Crystal  Symmetry  System  Functional  Remark  Result  experiment
MgMnBi2S4Cl2  C2/m  (010) face, 3.8 Å film  r2SCAN  not the ground state  highest spin moment of any atom 4.423 μ_B  -
K2SrNiN6O12  Fm-3  neutral N vacancy, 44-atom cell  HSE06  -  highest spin moment of any atom 1.597 μ_B  -
Sr2OBr2  Ibam  P atom occupying an O lattice site (PO), 1 in 6  PBEsol  doubtful: differences from other cells or methods may come from unequal k-meshes, smearings or other settings  highest spin moment of any atom 0.609 μ_B  -
TlMnCl3  Pnma  (001) face, 7.2 Å film  EV93  -  highest spin moment of any atom 4.504 μ_B  -
V2O3  C2/m  (001) surface, 12.9 Å film  r2SCAN  doubtful  highest spin moment of any atom 1.661 μ_B  -
Ca8Y15PbO32  R-3m  -  HLE16  -  highest spin moment of any atom 0.239 μ_B  -
CrAsTe  P213  (001) face, 12.5 Å film  LDA  -  highest spin moment of any atom 3.416 μ_B  -
NaSmTe2  R-3m  -  HSE06  -  highest spin moment of any atom 5.146 μ_B  -
hexagonal TbH3O3  P63/m  (0001) face, 3.5 Å film  HSE06  -  highest spin moment of any atom 5.881 μ_B  -
MgFe2P2O8  P1  -  WC  -  highest spin moment of any atom 3.528 μ_B  -
RbMgCrBr6  P312  (11-20) face, 10.0 Å film  r2SCAN  -  highest spin moment of any atom 2.962 μ_B  -
GeCu2O4  C2/c  -  LDA  -  highest spin moment of any atom 0.079 μ_B  GeCu2O4 (I41/amd): ordered moment = 0.89 μB (for Cu, 2 K, neutron powder diffraction)
Mn3ReO6  P21/c  (010) face, 7.8 Å film  PBEsol  not the ground state; doubtful: the result may have an error that comes from the set-up or the analysis  highest spin moment of any atom 3.967 μ_B  -
arsenopyrite-type FeAsTe  -  (110) face, 8.2 Å film  r2SCAN  -  highest spin moment of any atom 3.020 μ_B  -
PdRuF6  R-3  (10-10) face, 4.3 Å film  HSE06  -  highest spin moment of any atom 1.653 μ_B  -
InNbO3  -  neutral In antisite on the Nb site (InNb) in a sheet, 30-atom cell  HISS  doubtful: differences from other cells or methods may come from unequal k-meshes, smearings or other settings  highest spin moment of any atom 0.191 μ_B  -
MgCN2  R-3m  W atom occupying a Mg lattice site (WMg), 1 in 13  r2SCAN  doubtful  highest spin moment of any atom 1.272 μ_B  -
Y6CoBr10  P-1  (001) face, 8.4 Å film  PBEsol  -  highest spin moment of any atom 0.057 μ_B  -
Sm2O3  P-3m1  -  HSE06  -  highest spin moment of any atom 4.912 μ_B  -
Rb2TlFeO4  I-4  -  PBEsol+U  not the ground state  highest spin moment of any atom 4.071 μ_B  -
Fe  Fm-3m  (001) face, 6.8 Å film  vdW-DF-C09  doubtful  highest spin moment of any atom 2.651 μ_B  -
tetragonal Zn2TiO4  -  Ga atom occupying a Ti lattice site (GaTi), 1 in 4  DSH  -  highest spin moment of any atom 0.205 μ_B  -
Cr4MoWS4Se8  Cm  -  TASK  -  highest spin moment of any atom 2.887 μ_B  -
γ-MnO2  C2/m  (001) face, 10.5 Å film  HISS  not the ground state  highest spin moment of any atom 2.802 μ_B  -
TaVO5  Pnma  Ge atom occupying an O lattice site (Ge_O) (site 3 of 4), 1 in 20  HSE06  doubtful: differences from other cells or methods may come from unequal k-meshes, smearings or other settings  highest spin moment of any atom 1.544 μ_B  -
MnSe  P63mc  (10-10) surface, 7.2 Å film  PBEsol  not the ground state  highest spin moment of any atom 4.232 μ_B  -
NaNiO2  P21/c  -  HSE06  -  highest spin moment of any atom 0.903 μ_B  NaNiO2 (monoclinic Jahn-Teller distorted layered structure, C2/m): ordered moment = 1 μB (powder, for Ni, neutron diffraction)
Mg3V2O8  Cmce  Cr substituting for Mg (site 1 of 2), 1 in 6  r2SCAN  doubtful: differences from other cells or methods may come from unequal k-meshes, smearings or other settings  highest spin moment of any atom 2.784 μ_B  -
BaCuP2O7  P-1  -  vdW-DF  -  highest spin moment of any atom 0.000 μ_B  -
Al6PAs5  P-4m2  neutral As-site vacancy (VAs) (site 1 of 3), 48-atom cell  r2SCAN  -  highest spin moment of any atom 0.092 μ_B  -
FrMnBr3  P63/mmc  -  LDA+U+SOC  not the ground state  highest spin moment of any atom 4.569 μ_B; maximum absolute local orbital moment 0.008 μ_B  -
MgMnAu14  P4/mmm  neutral O interstitial defect (O_i), 32-atom cell  PBEsol  doubtful: the result may have an error that comes from the set-up or the analysis  highest spin moment of any atom 4.059 μ_B  -